Simulation summary

NdYAl$_2$O$_6$ (space group No. 11) by r²SCAN (remark: without LO-TO splitting) => ω$_{max}$(Γ) 753 cm⁻¹
Pd$_7$Se$_6$ (space group No. 221) by r²SCAN => B$_0$ 111 GPa
InPO$_4$ (space group No. 152), (01-12) facet by r²SCAN => ionization energy 7.72 eV
Ta (space group P6/mmm) by r²SCAN => atomic volume 18.7 Å^3/atom; vs lab value: Ta (P-421m): volume = 18.44 Å³/atom (295 K, diffraction)